Simulation summary

We ran r2SCAN+rVV10 on Cs2AgTaTe4 (Fddd, #70) and found that its mean atomic volume is 40.2 Å3/atom. We ran r²SCAN on HfTiPt4Zn2 (P4/mmm, #123) and found that its mean atomic volume is 15.3 Å3/atom. We ran r²SCAN on L12 Pd3Pt (Pm-3m, #221) and found that its mean atomic volume is 15.0 Å3/atom. When Mg2Si (Fm-3m) is calculated with r²SCAN, the mean atomic volume is 21.2 Å3/atom. In the lab, it shows a volume of 21.22 Å³/atom (diffraction). When W2Si3O12 (P1, #1) is calculated with r²SCAN, the mean atomic volume is 14.6 Å3/atom. We ran HSE06 on LiAlGeO4 (Imma, #74) and found that its mean atomic volume is 9.3 Å3/atom. Measurements on LiAlGeO4 (R-3) find a volume of 11.98 Å³/atom (diffraction). When Cu6Ge19O32 (P2/m, #10) is calculated with r²SCAN, the mean atomic volume is 10.2 Å3/atom. We ran r²SCAN on Y5As3 (P63/mcm) and found that its mean atomic volume is 23.9 Å3/atom.